Calculated properties

formula	space group	case	method	remark	result	measured
tetragonal NaTl2TaTe4	I-42m	-	r2SCAN, of the electrons alone	-	birefringence 0.324; real part of the refractive index 2.958	-
anti-Ruddlesden-Popper Sr4P2O	-	-	r2SCAN, of the electrons alone, at long wavelengths	-	birefringence 0.087; real part of the refractive index 2.516	-
trigonal NaCrTe2	P-3m1	-	r²SCAN	the magnetic order is undecided	max. atomic moment 3.22 μB; magnetization 0.00 T; E(lowest non-FM order) − E(FM) -1 meV per magnetic atom	saturation moment per atom = 0.65 μB (single crystal, in a saturating field, 2 K, SQUID magnetometry)
CuCl	P-3m1	temperature: 600, doping: 21	r²SCAN	-	(S²σ)_max for electron doping along the highest-PF axis (CRTA, τ = 10 fs, T = 600 K) 7.8 μW/(cm K²); hole conductivity effective mass at p = 10²¹ cm⁻³ and 600 K 15.33 m₀; Fermi surface complexity factor at a hole concentration of 10²¹ cm⁻³ and 600 K 0.6; best-axis power factor S²σ at optimal hole doping at 600 K for a relaxation time of 10 fs 20.1 μW/(cm K²)	-
monoclinic Ca2InS2Br3	C2/m	-	r2SCAN+rVV10	-	formation enthalpy -1.8 eV atom⁻¹	-
tetragonal Li2PbSn	I4/mmm	-	r²SCAN	-	crystallographic density D_x 6.46 g/cc; energy above the convex hull of competing phases 21 meV atom⁻¹; cohesive energy 2.61 eV atom⁻¹; Fermi-level density of states 0.33 per eV per atom	-
tetragonal Re2Cu8Al5	I4/mmm	-	r2SCAN+rVV10	-	formation enthalpy -0.2 eV atom⁻¹	-
tetragonal Pd2CdTe	I4/mmm	-	r²SCAN	-	net spin moment 0.0 μB per atom	-
tetragonal SmVO4	I4_1/a	-	r2SCAN, of the electrons alone, at long wavelengths	-	real part of the refractive index 2.135; birefringence 0.087	-
monoclinic Sn2Ta2O7	Cc	-	r²SCAN	-	volume per atom 14 Å³ per atom	Sn2Ta2O7 (Fd-3m): volume = 13.08 Å³/atom (diffraction)
Ra2IBrF2	P4mm	-	HSE	-	calculated direct gap E_g^dir 5.50 eV	-
cubic Cs2PdF6	Fm-3m	-	r²SCAN	-	volume per atom 20 Å³ per atom	volume = 20.25 Å³/atom (diffraction)